First-principles data

ZrTiN₂O (Cc, No. 9)
functional: HSE06
computed band gap: 2.74 eV

α-PbO, nanosheet, 3 layers
functional: HSE06@PBE
computed band gap: 2.48 eV
experiment: bulk PbO (tetragonal alpha-PbO, P4/nmm): band gap = 1.9 eV (optical measurement)